Simulation summary

When Au$_3$Ca$_2$Ga in R-3m, #166 is calculated with SevenNet-l3i5 (machine-learned potential), the elastic modulus C$_{44}$ is 11.10 GPa, the VRH Poisson's ratio is 0.391, the polycrystalline longitudinal sound velocity is 3.007 km s⁻¹, the transverse elastic wave velocity in the polycrystal is 1.274 km s⁻¹ and the Θ$_D$ (elastic) is 154.6 K.
We ran PET-OMAD-S (machine-learned potential) on AlNbPd$_2$ in P6$_3$/mmc, #194 and found that its elastic modulus C$_{44}$ is 55.87 GPa, its VRH Poisson's ratio is 0.333, its polycrystalline longitudinal sound velocity is 5.480 km s⁻¹, its transverse elastic wave velocity in the polycrystal is 2.745 km s⁻¹ and its Θ$_D$ (elastic) is 364.9 K.
When Gd$_6$O$_{12}$U in R-3, #148 is calculated with PBEsol, the elastic modulus C$_{44}$ is 61.82 GPa, the maximum local spin moment is 6.764 μB, the VRH Poisson's ratio is 0.316, the polycrystalline longitudinal sound velocity is 5.153 km s⁻¹, the transverse elastic wave velocity in the polycrystal is 2.672 km s⁻¹ and the Θ$_D$ (elastic) is 366.3 K.
When ZrMo$_2$O$_8$ (zirconium molybdate) in P-3m1, #164 is calculated with rev-vdW-DF2 (remark: doubtful: the cell is unstable against strain in DFT), the elastic modulus C$_{44}$ is 7.39 GPa and the VRH Poisson's ratio is 0.377.
We ran PET-OMat-S (machine-learned potential) on CaCl$_6$RbSb in P312, #149 and found that its elastic modulus C$_{44}$ is 4.90 GPa, its VRH Poisson's ratio is 0.331, its polycrystalline longitudinal sound velocity is 2.792 km s⁻¹, its transverse elastic wave velocity in the polycrystal is 1.405 km s⁻¹ and its Θ$_D$ (elastic) is 142.8 K.
We ran MACE-MPA-0 (machine-learned potential) on Ce2NiRh5B2 in I4/mmm and found that its elastic modulus C$_{44}$ is 36.52 GPa, its VRH Poisson's ratio is 0.368, its polycrystalline longitudinal sound velocity is 5.035 km s⁻¹, its transverse elastic wave velocity in the polycrystal is 2.299 km s⁻¹ and its Θ$_D$ (elastic) is 314.3 K.
When As$_2$Ca$_3$Cu$_3$Sb in P-62m, #189 is calculated with MACE-MPA-0 (machine-learned potential), the elastic modulus C$_{44}$ is 45.01 GPa, the VRH Poisson's ratio is 0.256, the polycrystalline longitudinal sound velocity is 4.531 km s⁻¹, the transverse elastic wave velocity in the polycrystal is 2.595 km s⁻¹ and the Θ$_D$ (elastic) is 315.7 K.
When Fe$_6$GeMn in P-6m2, #187 is calculated with SevenNet-0 (machine-learned potential), the elastic modulus C$_{44}$ is 44.31 GPa, the VRH Poisson's ratio is 0.338, the polycrystalline longitudinal sound velocity is 4.358 km s⁻¹, the transverse elastic wave velocity in the polycrystal is 2.155 km s⁻¹ and the Θ$_D$ (elastic) is 319.9 K.
In experiments on NbO2 (I41/a), the C44 is 94 GPa (low-temperature phase (distorted rutile), single crystal, low temperature), the Poisson's ratio is 0.318 (tetragonal, 298 K, Hill average from single-crystal constants, ultrasonic pulse), the longitudinal speed of sound is 7.832 km/s (tetragonal, 296 K, Hill average from single-crystal constants, ultrasonic pulse), the transverse speed of sound is 4.041 km/s (tetragonal, 296 K, Hill average from single-crystal constants, ultrasonic pulse) and the Debye temperature is 596 K (low-temperature phase (distorted rutile), from elastic constants). When body-centered tetragonal niobium dioxide in I4$_1$/a, #88 is calculated with MACE-MPA-0 (machine-learned potential), the elastic modulus C$_{44}$ is 70.87 GPa, the VRH Poisson's ratio is 0.353, the polycrystalline longitudinal sound velocity is 7.298 km s⁻¹, the transverse elastic wave velocity in the polycrystal is 3.476 km s⁻¹ and the Θ$_D$ (elastic) is 505.3 K.
We ran MACE-MPA-0 (machine-learned potential) on As$_2$Cu$_2$Y in P-3m1, #164 and found that its elastic modulus C$_{44}$ is 13.31 GPa, its VRH Poisson's ratio is 0.358, its polycrystalline longitudinal sound velocity is 4.466 km s⁻¹, its transverse elastic wave velocity in the polycrystal is 2.101 km s⁻¹ and its Θ$_D$ (elastic) is 264.8 K.
In experiments on InAgSe2 (I-42d), the longitudinal speed of sound is 3.3 km/s (by ultrasonic resonance interference, on a polycrystal). In experiments on unstrained InAgSe2 (chalcopyrite, I-42d), the Debye temperature is 138 K (single crystal). In experiments on unstrained InAgSe2 (tetragonal chalcopyrite, I-42d), the transverse speed of sound is 1.515 km/s (ceramic, ultrasonic resonance interference). When InAgSe2 in P-421m (on the lattice of YAgSe2) is calculated with PET-OMat-S+D3(BJ) (machine-learned potential), the elastic modulus C$_{44}$ is 9.05 GPa, the VRH Poisson's ratio is 0.384, the polycrystalline longitudinal sound velocity is 3.203 km s⁻¹, the transverse elastic wave velocity in the polycrystal is 1.391 km s⁻¹ and the Θ$_D$ (elastic) is 163.4 K.
When InSbSeZn in R3m, #160 is calculated with SevenNet-l3i5 (machine-learned potential), the elastic modulus C$_{44}$ is 15.30 GPa, the VRH Poisson's ratio is 0.338, the polycrystalline longitudinal sound velocity is 3.450 km s⁻¹, the transverse elastic wave velocity in the polycrystal is 1.705 km s⁻¹ and the Θ$_D$ (elastic) is 181.9 K.